HfW2TiO8 [P2/m], -1.2% biaxial strain in the (001) plane by PET-OMat-S (machine-learned potential) (remark: doubtful: it relaxed to a cell whose proportions differ from the given one's by over 8%) => average volume per atom 12 Å³ per atom
B2 GdRh, under 4 GPa by GGA-PBE => average volume per atom 20 Å³ per atom; vs expt.: GdRh (Pm-3m) at ambient pressure: volume 20.27 Å³/atom (diffraction)
Al<sub>2</sub>GaN<sub>6</sub>Sc<sub>2</sub>Y [C2], under 2 GPa by GGA-PBE => average volume per atom 11 Å³ per atom
CoNi<sub>2</sub>Si [Fm-3m] by r²SCAN (remark: doubtful) => average volume per atom 11 Å³ per atom
BiCu [P6<sub>3</sub>/mmc] by GGA-PBEsol => average volume per atom 21 Å³ per atom
NbSi<sub>4</sub>W [C2/m], +2.25% biaxial strain parallel to (100) by GGA-PBE => average volume per atom 15 Å³ per atom
HgCd3S2Se2 [P3m1] by Stillinger-Weber (force field) => average volume per atom 26 Å³ per atom
C<sub>3</sub>Si [R3m] by SevenNet-l3i5 (machine-learned potential) => average volume per atom 8 Å³ per atom
Sn4Ge3Si5 [Cm], +2% biaxial strain in the (010) plane by DFT-LDA => average volume per atom 27 Å³ per atom
Cu2GaAlO4 [C2/m] by GGA-PBE => average volume per atom 11 Å³ per atom
Ba<sub>2</sub>BiO<sub>6</sub>Ta [Amm2] by r2SCAN+rVV10 => average volume per atom 17 Å³ per atom
ordered PbSe<sub>0.5</sub>Te<sub>0.5</sub> [R-3m] by GGA-PBEsol => average volume per atom 31 Å³ per atom
Al2PAs [Cm], +1% uniaxial strain along [100] by MACE-MPA-0+D3(BJ) (machine-learned potential) => average volume per atom 21 Å³ per atom
Pb<sub>3</sub>Si<sub>5</sub> [Pmm2], -1% biaxial strain parallel to (001) by GGA-PBEsol => average volume per atom 26 Å³ per atom
AlBiO<sub>6</sub>Ti<sub>2</sub> [P4/mmm], under 10 GPa by GGA-PBEsol => average volume per atom 11 Å³ per atom
InAlPSb [P-4m2], -2% uniaxial strain along [100] by SevenNet-l3i5 (machine-learned potential) => average volume per atom 28 Å³ per atom